CsCuBr2 (Cmcm) | r²SCAN+rVV10 | E_f -1.19 eV per atom
Li2Fe3SbO8 (P63mc) | r²SCAN+U | cell volume per atom 10.5 Å3/atom
CaPdIn2 (Cmcm) | GGA-PBE | cell volume per atom 23.4 Å3/atom
C14 Mg2Tb | GGA-PBE | cell volume per atom 26.1 Å3/atom; vs measured: volume 26.26 Å³/atom (diffraction)